Computed values

Q: What does rev-vdW-DF2 give for PbSe (space group Cmcm)?
A: The lattice constant a is 4.282 Å, the lattice constant b is 11.99 Å, the lattice constant c is 4.473 Å, the density is 8.280 g/cm³, the mean distance to the nearest neighbour is 2.846 Å and the shortest distance from Pb to its first shell of neighbours is 2.846 Å.
As measured, PbSe (Fm-3m) has a density of 8.15 g/cm³ (300 K).

Task: estimate the PBE+D3(BJ) result for Hf2SSeTe2 (space group Cm) ((100) biaxial strain, ε = -3%).
Answer: lattice constant a 26.59 Å, lattice constant b 3.649 Å, lattice constant c 6.329 Å, density 8.006 g/cm³, mean distance to the nearest neighbour 2.651 Å and shortest distance from Hf to its first shell of neighbours 2.502 Å

Task: estimate the GGA-PBE result for LiZnPS4 (space group I-4).
Answer: lattice constant a 5.817 Å, lattice constant c 9.089 Å, density 2.500 g/cm³, mean distance to the nearest neighbour 2.164 Å, shortest distance from S to its first shell of neighbours 2.067 Å and longest distance from S to its first shell of neighbours 2.067 Å
Measurements on it find a = 5.738, c = 8.914 Å (diffraction).

Task: estimate the GGA-PBE result for Sr2Zr2P3Cl3 (space group Amm2).
Answer: lattice constant a 6.163 Å, lattice constant b 6.225 Å, lattice constant c 13.08 Å, density 3.686 g/cm³ and mean distance to the nearest neighbour 2.672 Å

Task: estimate the GGA-PBEsol result for chalcopyrite CuGaSe2.
Answer: lattice constant a 5.575 Å, lattice constant c 11.08 Å, density 5.616 g/cm³, mean distance to the nearest neighbour 2.397 Å and shortest distance from Cu to another atom 2.385 Å
In experiments on it, a = 5.619, c = 11.026 Å (293 K, diffraction) and the density is 5.56 g/cm³ (chalcopyrite).

Q: What does GGA-PBE give for Mg2ZnO3 (space group Immm)?
A: The lattice constant a is 3.029 Å, the lattice constant b is 4.275 Å, the lattice constant c is 9.073 Å, the density is 4.580 g/cm³ and the mean distance to the nearest neighbour is 2.122 Å.

Q: What does r²SCAN give for GeSi9C4 (space group Cm) ((100) biaxial strain, ε = +0.5%)?
A: The lattice constant a is 15.01 Å, the lattice constant b is 3.410 Å, the lattice constant c is 8.499 Å, the density is 3.097 g/cm³, the mean distance to the nearest neighbour is 1.964 Å and the shortest distance from C to its first shell of neighbours is 1.902 Å.

Task: estimate the r2SCAN+D3(BJ) result for Ga8Se5S3 (space group P3m1) ((0001) biaxial strain, ε = -0.5%).
Answer: lattice constant a 3.671 Å, lattice constant c 31.88 Å, density 4.681 g/cm³, mean distance to the nearest neighbour 2.401 Å, shortest distance from Se to its first shell of neighbours 2.431 Å and longest distance from Se to its first shell of neighbours 2.432 Å

Task: estimate the LDA result for CsTlF3 (space group Fm-3m).
Answer: lattice constant a 9.325 Å, density 6.459 g/cm³, mean distance to the nearest neighbour 2.421 Å, shortest distance from Cs to its first shell of neighbours 3.302 Å and longest distance from Cs to its first shell of neighbours 3.302 Å
In experiments on it, a = 9.545 Å (synchrotron powder XRD).

Task: estimate the GGA-PBE result for PtNiSi2 (space group Pmn21) (-2% biaxial strain in the (001) plane).
Answer: lattice constant a 3.435 Å, lattice constant b 5.302 Å, lattice constant c 5.977 Å, density 9.456 g/cm³, mean distance to the nearest neighbour 2.358 Å and shortest distance from Pt to its first shell of neighbours 2.350 Å

Q: What does r²SCAN give for NaLaZr2O6 (space group P4/mmm)?
A: The lattice constant a is 4.088 Å, the lattice constant c is 8.338 Å, the density is 5.247 g/cm³ and the mean distance to the nearest neighbour is 2.216 Å.

Q: What does rev-vdW-DF2 give for MnPS3 (space group C2/m)?
A: The lattice constant a is 5.994 Å, the lattice constant b is 10.40 Å, the lattice constant c is 6.695 Å, the density is 3.034 g/cm³, the mean distance to the nearest neighbour is 2.149 Å and the β of the conventional cell is 107.2 °.
Experiment gives it a = 6.08 Å (on the paper's own axes).

Task: estimate the GGA-PBE result for Mn3NiCu2Al6 (space group P2/m).
Answer: lattice constant a 7.198 Å, lattice constant b 2.797 Å, lattice constant c 8.401 Å, density 5.462 g/cm³, mean distance to the nearest neighbour 2.558 Å and β of the conventional cell 112.9 °

Task: estimate the GGA-PBEsol result for a 2D sheet of CoPd5Br2.
Answer: lattice constant a 3.872 Å, mean distance to the nearest neighbour 2.643 Å and height between the outermost atoms 7.236 Å

Task: estimate the GGA-PBEsol result for FePt (space group R-3m) (magnetic moments reversed on every other (0001) plane).
Answer: lattice constant a 2.690 Å, lattice constant c 12.84 Å, density 15.53 g/cm³ and mean distance to the nearest neighbour 2.644 Å
As measured, FePt (tetraferroplatinum, tetragonal, P4/mmm) has a density of 15.16 g/cm³.

Task: estimate the GGA-PBE result for Ga6PAs2Sb3 (space group Pm).
Answer: lattice constant a 5.920 Å, lattice constant b 4.204 Å, lattice constant c 12.64 Å, density 5.090 g/cm³, mean distance to the nearest neighbour 2.512 Å and β of the conventional cell 90.03 °